Computed values

Calculations on Li$_5$TlS$_4$ (R$\bar{3}$m) with r2SCAN yield a volume of 18.8 Å3/atom.
With PBE, we obtain for Ta$_2$Os$_5$AlB$_2$ (P4/mbm) a net magnetization of 0.00 μB/atom.
Calculations on Zn$_2$GaSbN$_4$ (Pmn2$_1$) with HSE06 yield a calculated electronic band gap of 1.83 eV.
Calculations on Mn$_9$O$_{10}$ (C2/m) with r2SCAN+U yield an enthalpy of formation of -1.96 eV per atom.
With r2SCAN+rVV10, we obtain for CsAu$_3$Se$_2$ (P$\bar{3}$m1) a theoretical density of 8.33 g/cm³, an energy relative to competing phases of -1 meV per atom and a crystal binding energy relative to isolated atoms of 3.41 eV per atom.
Calculations on PbSe (R-3c) with HSE06 yield a calculated electronic band gap of 1.56 eV. Experimentally, PbSe (Fm-3m) has a band gap of 0.26 eV (295 K, optical absorption edge).
Calculations on GdTa$_2$V$_2$C$_5$ (R$\bar{3}$m) with r2SCAN yield a modulus of rigidity (G) of 182 GPa and a Young's modulus E of 441 GPa.
With r2SCAN, we obtain for K$_2$NiMnTe$_3$ (Cm) a net magnetization of 0.00 μB/atom.
Calculations on UGe$_2$ (uranium digermanide) (Cmmm) with r2SCAN yield an enthalpy of formation of -0.40 eV per atom. As measured, it has a formation enthalpy of -20.9 kcal/mol (298 K).
With r2SCAN, we obtain for MnMo$_2$N$_3$ (P6$_3$/mcm) a theoretical density of 7.95 g/cm³, a crystal binding energy relative to isolated atoms of 5.28 eV per atom and a Fermi-level density of states of 0.28 per eV per atom.
With r2SCAN+rVV10, we obtain for RbCrO$_2$ (R$\bar{3}$m) an enthalpy of formation of -2.09 eV per atom.
With TASK, we obtain for MgCN$_2$ (magnesium cyanamide) (R$\bar{3}$m) a calculated offset of the lowest direct gap above the band gap from the TASK meta-GGA of 1.13 eV.
Calculations on TiNBr (Pca21) with r2SCAN+rVV10 yield a volume of 22.9 Å3/atom. Measurements on TiNBr (Pmmn) find a volume of 18.26 Å³/atom (diffraction).
Calculations on Eu2ZnH4Br2 (C2) with r2SCAN yield a theoretical density of 4.84 g/cm³, an energy relative to competing phases of 44 meV per atom and a crystal binding energy relative to isolated atoms of 2.99 eV per atom.
With r2SCAN+rVV10, we obtain for KLaPt2O6 (C2/m) an enthalpy of formation of -1.52 eV per atom.
Calculations on CeNa<sub>2</sub>Cl<sub>6</sub> (No. 148) with HSE06 yield a calculated electronic band gap of 3.30 eV.
With r2SCAN, we obtain for NaSbSeS (Cc) an enthalpy of formation of -0.76 eV per atom.
Calculations on the samarium nickel germanide SmNi2Ge2 (#139) with PBE yield a bulk elastic modulus of 116 GPa.
Calculations on ordered Zr$_{0.5}$Ti$_{0.5}$Si (Pmc2$_1$) with the RPA on formation and cohesion (on PBEsol's orbitals) yield a RPA cohesive energy of 5.56 eV per atom.
With PBE, we obtain for CoCrAsO$_6$ (P4$_2$nm) a modulus of rigidity (G) of 118 GPa and a Young's modulus E of 302 GPa.
Calculations on Mo$_4$CuAs$_4$ (I4/m) with r2SCAN yield an enthalpy of formation of -0.18 eV per atom.
With r2SCAN+rVV10, we obtain for Na$_2$BiSbSe$_4$ (P2/m) a theoretical density of 5.56 g/cm³, an energy relative to competing phases of 13 meV per atom and a crystal binding energy relative to isolated atoms of 3.09 eV per atom.
With r2SCAN+rVV10, we obtain for YbScAs (I4/mmm) (remark: the magnetic order is undecided) a maximum on-site magnetic moment of 0.42 Bohr magnetons, a saturation magnetization of 0.12 T, an unsigned degree of spin polarisation at E$_F$ of 53 % and an energy of the lowest non-ferromagnetic order relative to the ferromagnetic state of 4 meV per magnetic atom.
With r2SCAN, we obtain for CeGe2Mn2N (#123) an enthalpy of formation of -0.67 eV per atom.
Calculations on ScN (scandium nitride) (Cmcm) with PBE yield an enthalpy of formation of -1.57 eV per atom. As measured, ScN (Fm-3m) has a formation enthalpy of -67.5 kcal/mol.
Calculations on GaNbO4 (P2/c) with r2SCAN yield a volume of 10.6 Å3/atom. In experiments on GaNbO4 (C2), the volume is 12.59 Å³/atom (diffraction).
With r2SCAN+rVV10, we obtain for AgBiTe2 (P63mc) a bulk elastic modulus of 55 GPa.
With HSE06, we obtain for ThSeS (Pnma) a calculated direct band gap of 1.16 eV and a calculated band gap including spin-orbit coupling of 0.99 eV.
Calculations on Ag$_3$TaS$_4$ (P$\bar{4}$3m) with r2SCAN+rVV10 yield a net magnetization of 0.00 μB/atom.
Calculations on HBr$_3$ (P2$_1$) with r2SCAN+rVV10 yield an enthalpy of formation of -0.12 eV per atom.
With HSE06, we obtain for Na$_2$MgI$_4$ (Pnma) a calculated electronic band gap of 4.74 eV.
Calculations on δ-TaN (Fm-3m) with HSE06 yield an enthalpy of formation of -0.90 eV per atom. When TaN (hexagonal) is measured, the formation enthalpy is -251 kJ/mol (298 K).